Calculated properties

compound & symmetry & system & experiment & theory & remark & magnetic moment [Bohr magnetons per atom] \\
\hline
β-TiCl$_{3}$ & - & on the lattice of ZrCl3 & - & PBE+D3(BJ) & - & 0.04 \\
cubic PbVO$_{3}$ & #221 & spins alternating (110) planes & - & r²SCAN & - & 0.00 \\
monoclinic Bi$_{2}$RuFeO$_{6}$ & #12 & at 1.5 GPa & - & LAK & - & 0.60 \\
rhombohedral Rb$_{2}$MgFeF$_{6}$ & #166 & - & - & PBE+U & - & 0.40 \\
rhombohedral AgCrTe$_{2}$ & #160 & +3% biaxial strain in the (0001) plane, other dimensions held & - & revPBE+U & - & 0.75 \\
L10 NiFe & P4/mmm & +1.5% uniaxial strain along [001] & unstrained Fe0.5Ni0.5 (alloy, Fm-3m): saturation moment per atom = 1.65 μB (magnetisation) & PBE & - & 1.65 \\
tetragonal Ti$_{2}$TaCo$_{3}$ & #123 & on the lattice of Ti2TaRu3 & - & PBEsol & - & 0.59 \\
SmS & Fm-3m & +2% uniaxial strain along [110] & - & WC & - & 2.93 \\
tetragonal IrCo$_{4}$ & #139 & - & - & PBEsol & doubtful & 1.19 \\
orthorhombic LaCoO$_{3}$ & #74 & -1.5% biaxial strain in the (010) plane & LaCoO3 (perovskite, pseudocubic): saturation moment per atom = 0.7 μB (10 K, per Co, at 25 kOe in plane; epitaxial film, tensile-strained on SrTiO3/Si(100), SQUID magnetometry) & PBEsol & - & 0.25 \\
tetragonal CoAg$_{3}$Cu$_{2}$ & #99 & at 4.5 GPa & - & LDA & - & 0.25 \\
FeCo3Cu3O8 & R-3m & - & - & r²SCAN & - & 0.68 \\
hexagonal BaVS$_{3}$ & #194 & on the lattice of BaHfS3 & - & r²SCAN & - & 0.20 \\
cubic EuTe & #225 & +2% uniaxial strain along [111] & - & WC & - & 3.50 \\
Sr5Mn2SbO10 & I4/mmm & - & - & PBE+U & - & 0.39 \\
L12 PtNi$_{3}$ & #221 & - & saturation moment per atom = 0.415 μB (Cu3Au type, 0 K, ordered state) & PBEsol & - & 0.60 \\
YMn2Ge2C & P4/mmm, No. 123 & sheared by +1.5% between the [100] and [001] axes & - & PBE & - & 0.23 \\
tetragonal HfCrN$_{2}$ & #123 & on the lattice of TiCrN2 & - & r²SCAN & - & 0.65 \\
rhombohedral Mn$_{3}$BiO$_{8}$ & #166 & - & - & PBEsol & - & 0.67 \\
rhombohedral Fe$_{3}$SnGe & #160 & -2.25% biaxial strain in the (0001) plane & - & r²SCAN & - & 1.36 \\
L12-ordered Fe$_{3}$Pt & - & at 3 GPa & Fe3Pt (Cu3Au (L1_2) type, ordered, Pm-3m) at ambient pressure: saturation moment per atom = 2.2 μB (extrapolated to 0 K, magnetization) & PBEsol & - & 2.13 \\
FePt3 & P4/mmm & +2.25% biaxial strain in the (001) plane, other dimensions held & unstrained FePt3 (disordered fcc, Fm-3m): saturation moment per atom = 1 μB (disordered by cold working, low temperature) & PBE & - & 0.00 \\
Ba3NiO6Ru & C2/c & - & - & PBE+U & - & 0.00 \\
hexagonal LuNi$_{5}$ & #191 & -2.4% biaxial strain in the (11-20) plane & - & WC & - & 0.22 \\